Simulation summary

## Mn2FePtNi4 (Pmm2)
PET-OMat-S (machine-learned potential) results
remark: without LO-TO splitting
highest optical phonon frequency at Γ: 280 cm^-1

## AuCuSn2 (P-31m), +1.2% uniaxial strain along [1-100]
PBE+D3(BJ) results
density of states within about 0.4 eV of the Fermi energy: 0.352 states/eV per atom
total energy per atom referenced to zero strain: 0.597 meV/atom
uniaxial stress (tension positive): 0.685 GPa

## PtFeO3 (Cmcm, No. 63), at a pressure of 4 GPa
DFT (PBE) results
average volume per atom: 10.2 A^3/atom

## ordered AlP0.4As0.6 (R3m, No. 160), (0001) biaxial strain, ε = +0.5%
PBE+D3(BJ) results
average volume per atom: 22.0 A^3/atom

## fluorite-type CoSi2 (Fm-3m), at 12 GPa
DFT (LDA) results
calculated E_g: 0.00 eV

## CsO (Immm, No. 71)
DFT (r2SCAN) results
harmonic average of the effective mass of holes over crystal directions: 1.723 m_0

## ordered Cd0.5Hg0.5S (P-4m2, No. 115), (001) biaxial strain, ε = -1.5%
DFT (PBEsol) results
remark: without LO-TO splitting
highest optical phonon frequency at Γ: 285 cm^-1

## ordered In0.5Sc0.5N (R3m, No. 160)
DFT (r2SCAN) results
harmonic average of the effective mass of holes over crystal directions: 0.931 m_0

## CsMnI3 (P63/mmc), +2% biaxial strain in the (0001) plane
DFT (PBE) results
total magnetic moment per atom: 0.00 μ_B/atom

## 2H-WS2 (P63/mmc)
GW (G₀W₀@PBEsol) results
calculated E_g: 1.44 eV
measured: band gap = 1.35 eV (2H)

## InAlPAs (R3m), -2% biaxial strain in the (0001) plane
HSE06@PBE results
calculated smallest direct gap: 1.479 eV

## Er2Mn2Rh3C4 (Fmmm)
DFT (PBE) results
average volume per atom: 12.1 A^3/atom

## HfTi2N3 (I4/mmm)
DFT (PBEsol) results
average volume per atom: 10.1 A^3/atom

## hcp Rh (P63/mmc)
PET-OMat-S (machine-learned potential) results
average volume per atom: 14.1 A^3/atom
measured: Rh (Fm-3m): volume = 13.75 Å³/atom (diffraction)

## B1 CdO
DFT (LDA) results
K_0: 165 GPa
measured: bulk modulus = 147 GPa (powder, high-pressure X-ray diffraction)

## Zn2YSi2 (P-3m1, No. 164)
DFT (PBEsol) results
DOS at the Fermi level: 0.376 states/eV per atom

## hexagonal diamond Si (P63/mmc, No. 194), under uniaxial strain of +2.4% in the [1-100] direction, other dimensions fixed
CHGNet 0.3.0 (machine-learned potential) results
total energy per atom referenced to zero strain: 3.550 meV/atom
uniaxial stress (tension positive): 2.095 GPa

## Bi2Sb2Se3Te3 (Pm, No. 6)
PBE+D3(BJ) results
shortest Bi–neighbor distance in the first coordination shell: 2.865 Å
maximum distance from Bi to its first-shell neighbors: 3.153 Å

## HfWS2Te2 (P-6m2, No. 187)
PBE+D3(BJ) results
ρ: 8.361 g/cm^3
mean nearest-neighbour (NN) spacing: 2.640 Å
cell length a: 3.499 Å
c lattice constant: 12.77 Å
mean distance between the hafnium site and the 6 closest atoms: 2.554 Å

## ordered ZnS0.5Se0.5 (P63mc, No. 186), (0001) biaxial strain, ε = +3%
DFT (PBE) results
perpendicular strain ε_⊥ along the (0001) normal: -1.665 %

## ordered Hf0.5Zr0.5O2 (Pc, No. 7), (100) biaxial strain, ε = +2%
HSE06@PBE results
calculated smallest direct gap: 5.828 eV

## Sn2AgAu2 (P3m1, No. 156)
DFT (PBE) results
formation energy per atom: -0.02 eV/atom

## CaMgCl4 (P4/mmm)
PET-MAD-S 1.6 (machine-learned potential) results
average volume per atom: 23.1 A^3/atom

## AuSbPI (P3m1, No. 156)
PBEsol+D3(BJ) results
density of states within about 0.2 eV of the Fermi energy: 0.518 states/eV per atom